La2Cu2GeSi [P-6m2] by DFT-r2SCAN => shear modulus of elasticity 47.8 GPa, Young's modulus (Y) 121 GPa, Poisson ratio 0.26, density ρ 6.42 g/cm3, bulk modulus B 83.9 GPa, universal elastic anisotropy (AU) 0.37
FePd2Au2 [I4/mmm] by DFT-r2SCAN => shear modulus of elasticity 40.2 GPa, Young's modulus (Y) 112 GPa, Poisson ratio 0.39, density ρ 14.1 g/cm3, bulk modulus B 165 GPa, universal elastic anisotropy (AU) 1.2
TiVS3 [R-3] by DFT-r2SCAN => shear modulus of elasticity 58.6 GPa, Young's modulus (Y) 145 GPa, Poisson ratio 0.24, density ρ 3.66 g/cm3, bulk modulus B 91.2 GPa, universal elastic anisotropy (AU) 0.43
LaYPd2As2 [P-3m1] by DFT-r2SCAN => shear modulus of elasticity 42.5 GPa, Young's modulus (Y) 112 GPa, Poisson ratio 0.32, density ρ 7.71 g/cm3, bulk modulus B 101 GPa, universal elastic anisotropy (AU) 0.49
AuSn [Fm-3m] by DFT-r2SCAN => shear modulus of elasticity 11.7 GPa, Young's modulus (Y) 33.4 GPa, Poisson ratio 0.43, density ρ 11.4 g/cm3, bulk modulus B 82.1 GPa, universal elastic anisotropy (AU) 94 [expt.: AuSn (P63/mmc): density = 11.833 g/cm³ (287.8 K, specific gravity of alloy at this composition); AuSn (δ, P63/mmc): Young's modulus = 71 GPa (polycrystal, resonance), Poisson's ratio = 0.3 (bulk specimen, resonance)]
Ag3MgF6 [P2_1/c] by DFT-r2SCAN => shear modulus of elasticity 16.8 GPa, Young's modulus (Y) 46.8 GPa, Poisson ratio 0.39, density ρ 5.75 g/cm3, bulk modulus B 71.7 GPa, universal elastic anisotropy (AU) 1.4
La3PdO6 [R-3] by DFT-r2SCAN => shear modulus of elasticity 54.6 GPa, Young's modulus (Y) 144 GPa, Poisson ratio 0.32, density ρ 6.63 g/cm3, bulk modulus B 131 GPa, universal elastic anisotropy (AU) 0.21
La3Y2Ag3 [Immm] by DFT-r2SCAN => shear modulus of elasticity 19.6 GPa, Young's modulus (Y) 51.9 GPa, Poisson ratio 0.32, density ρ 6.57 g/cm3, bulk modulus B 49.1 GPa, universal elastic anisotropy (AU) 0.56
MgMnSc4S8 [R3m] by DFT-r2SCAN => shear modulus of elasticity 24.6 GPa, Young's modulus (Y) 66.5 GPa, Poisson ratio 0.35, density ρ 2.82 g/cm3, bulk modulus B 75.4 GPa, universal elastic anisotropy (AU) 0.90
Fe3Rh4Ge [P4/mmm] by DFT-r2SCAN => shear modulus of elasticity 86.6 GPa, Young's modulus (Y) 229 GPa, Poisson ratio 0.33, density ρ 10.1 g/cm3, bulk modulus B 219 GPa, universal elastic anisotropy (AU) 1.1
orthorhombic iodine by r2SCAN+rVV10 => shear modulus of elasticity 9.3 GPa, Young's modulus (Y) 22.9 GPa, Poisson ratio 0.23, density ρ 5.18 g/cm3, bulk modulus B 12.7 GPa, universal elastic anisotropy (AU) 4.6 [expt.: density = 4.94 g/cm³ (293 K, given as specific gravity), bulk modulus = 7.7 GPa (298 K)]
MnFeAl2 [P4/mmm] by DFT-r2SCAN => shear modulus of elasticity 76.6 GPa, Young's modulus (Y) 189 GPa, Poisson ratio 0.24, density ρ 5.12 g/cm3, bulk modulus B 119 GPa, universal elastic anisotropy (AU) 2.0
Hf3Al3C [Fd-3m] by DFT-r2SCAN => shear modulus of elasticity 90.3 GPa, Young's modulus (Y) 224 GPa, Poisson ratio 0.24, density ρ 9.10 g/cm3, bulk modulus B 144 GPa, universal elastic anisotropy (AU) 0.02
Au5SnSi [P4/mmm] by DFT-r2SCAN => shear modulus of elasticity 15.9 GPa, Young's modulus (Y) 45.6 GPa, Poisson ratio 0.44, density ρ 14.5 g/cm3, bulk modulus B 118 GPa, universal elastic anisotropy (AU) 0.51
Mg3Ir5Si2 [P4/mbm] by DFT-r2SCAN => shear modulus of elasticity 69.2 GPa, Young's modulus (Y) 184 GPa, Poisson ratio 0.33, density ρ 12.1 g/cm3, bulk modulus B 177 GPa, universal elastic anisotropy (AU) 1.8
LiLaTh2N4 [Cmcm] by DFT-r2SCAN => shear modulus of elasticity 47.5 GPa, Young's modulus (Y) 126 GPa, Poisson ratio 0.33, density ρ 8.59 g/cm3, bulk modulus B 124 GPa, universal elastic anisotropy (AU) 4.0
Y6NiZn5 [Cmmm] by DFT-r2SCAN => shear modulus of elasticity 35.7 GPa, Young's modulus (Y) 91.1 GPa, Poisson ratio 0.28, density ρ 5.78 g/cm3, bulk modulus B 68.5 GPa, universal elastic anisotropy (AU) 0.26
Sc2IrCuAl4 [Amm2] by DFT-r2SCAN => shear modulus of elasticity 69.0 GPa, Young's modulus (Y) 173 GPa, Poisson ratio 0.25, density ρ 5.64 g/cm3, bulk modulus B 116 GPa, universal elastic anisotropy (AU) 0.51
TaWN [P4/nmm] by DFT-r2SCAN => shear modulus of elasticity 192 GPa, Young's modulus (Y) 485 GPa, Poisson ratio 0.26, density ρ 16.9 g/cm3, bulk modulus B 339 GPa, universal elastic anisotropy (AU) 0.17
fluorite-type manganese(II) fluoride by r2SCAN+U => shear modulus of elasticity 37.3 GPa, Young's modulus (Y) 101 GPa, Poisson ratio 0.35, density ρ 4.46 g/cm3, bulk modulus B 116 GPa, universal elastic anisotropy (AU) 2.6 [expt.: MnF2 (P42/mnm): density = 3.98 g/cm³ (single crystal), bulk modulus = 88.3 GPa (single crystal, Voigt-Reuss-Hill average of measured single-crystal constants); MnF2 (rutile, P42/mnm): shear modulus = 29.99 GPa (293 K, Hill average of single-crystal constants, pulse ultrasonic), Poisson's ratio = 0.349 (293 K, Hill average of single-crystal constants, pulse ultrasonic)]
Ir2AuZn3 [Cmmm] by DFT-r2SCAN => shear modulus of elasticity 77.2 GPa, Young's modulus (Y) 205 GPa, Poisson ratio 0.33, density ρ 15.3 g/cm3, bulk modulus B 198 GPa, universal elastic anisotropy (AU) 0.71
Y5NbN6 [C2/m] by DFT-r2SCAN => shear modulus of elasticity 140 GPa, Young's modulus (Y) 337 GPa, Poisson ratio 0.21, density ρ 6.28 g/cm3, bulk modulus B 190 GPa, universal elastic anisotropy (AU) 0.01
MnTeO4 [P2/c] by r2SCAN+U => shear modulus of elasticity 63.9 GPa, Young's modulus (Y) 166 GPa, Poisson ratio 0.30, density ρ 5.77 g/cm3, bulk modulus B 136 GPa, universal elastic anisotropy (AU) 0.36
Y4Ni3C5 [C2/m] by DFT-r2SCAN => shear modulus of elasticity 57.0 GPa, Young's modulus (Y) 147 GPa, Poisson ratio 0.29, density ρ 5.61 g/cm3, bulk modulus B 117 GPa, universal elastic anisotropy (AU) 1.2